Calculated properties

Crystal	Case	Theory	Computed bandgap [eV]	experimental value
tetragonal GeO$_{2}$	(001) facet, film thickness 5.8 Å	LDA	2.28	bulk GeO2 (rutile, P42/mnm): band gap 4.68 eV (10 K, optical absorption)